First-principles data

We ran r²SCAN+rVV10 on 2H-WS2 and found that its calculated band gap is 1.1 eV. When it is measured, the band gap is 1.35 eV (indirect).

When RbNaGe2H6 (space group Pm) (on the lattice of KNaGe2H6) is calculated with HSE06 hybrid DFT, the calculated band gap is 2.9 eV.

We ran HSE06 hybrid DFT on RbNa2H3 (space group Immm) (+1.5% uniaxial strain along [001]) and found that its calculated band gap is 4.0 eV.

We ran mTASK on La2YAlO6 (space group R-3) and found that its calculated band gap is 6.0 eV.

We ran HSE03+SOC on Al4 N1 Sb3 (space group I-42m) (+4.5% uniaxial strain along [110], other dimensions held) and found that its calculated band gap is 0.2 eV.

We ran r²SCAN+SOC on Ru3Zn (space group Pmmm) and found that its calculated band gap is 0.0 eV.

When In2 La6 N1 O1 (space group Fm-3m) is calculated with r²SCAN-L, the calculated band gap is 0.0 eV.

We ran AM05 on Ag1 Au3 Cu2 (space group P4/mmm) and found that its calculated band gap is 0.0 eV.

When Mg3Zn2S3Se2 (space group R3m) (-2.25% uniaxial strain along [1-100], other dimensions held) is calculated with HSE06 hybrid DFT, the calculated band gap is 3.2 eV.

When Hg1 S6 Te2 Zn7 (space group P3m1) (+3% biaxial strain in the (0001) plane, other dimensions held) is calculated with r2SCAN meta-GGA, the calculated band gap is 0.4 eV.

When powellite (CaMoO4) (+0.5% biaxial strain in the (110) plane) is calculated with r2SCAN meta-GGA, the calculated band gap is 3.8 eV. In experiments on unstrained CaMoO4 (tetragonal scheelite, I41/a), the band gap is 3.79 eV (powder, UV-vis diffuse reflectance).

When V4WCr (space group P4/mmm) is calculated with DFT-LDA, the calculated band gap is 0.0 eV.

When Al1 Ba2 Ga1 (space group R3m) (+4.5% biaxial strain in the (0001) plane, other dimensions held) is calculated with DFT-LDA, the calculated band gap is 0.0 eV.

When 4H-SiC (+4.5% shear strain between [0001] and [1-100]) is calculated with RS-DDH, the calculated band gap is 3.0 eV. Measurements on unstrained SiC (4H, P63mc) find a band gap of 3.2 eV (298 K).

We ran N12 on Sn1 Ta1 V1 (space group Imma) (on the lattice of TaVGa) and found that its calculated band gap is 0.0 eV.

When Mg2 S3 Te1 Zn2 (space group Amm2) (at 1 GPa) is calculated with DD-r²SCANH, the calculated band gap is 2.7 eV.

We ran HSE06 hybrid DFT on Br4 Cl1 I1 La2 (space group Amm2) (at 2 GPa) and found that its calculated band gap is 3.3 eV.

We ran DSH on Si3GeO8 (space group Pmmm) and found that its calculated band gap is 8.0 eV.

We ran PBE0 on Ag2 Mg1 Sn1 Te4 (space group I-4) (+2.4% uniaxial strain along [100]) and found that its calculated band gap is 1.7 eV.

We ran vdW-DF3-opt2 on Au (space group Fm-3m) and found that its calculated band gap is 0.0 eV. Measurements on Au (Fm-3m) find a band gap of 0 eV (a metal, no gap).

We ran r²SCAN+SOC on Al3 Ru1 (space group Cmcm) and found that its calculated band gap is 0.0 eV.

We ran DD-r²SCANH on Br6 Cd1 Cs1 In1 (space group P312) and found that its calculated band gap is 5.6 eV.

We ran HSE06 hybrid DFT on Bi2 Mg4 O1 (space group I4/mmm) and found that its calculated band gap is 0.2 eV.

We ran GGA-PBEsol on Al7 N1 P6 (space group I-4m2) and found that its calculated band gap is 1.4 eV.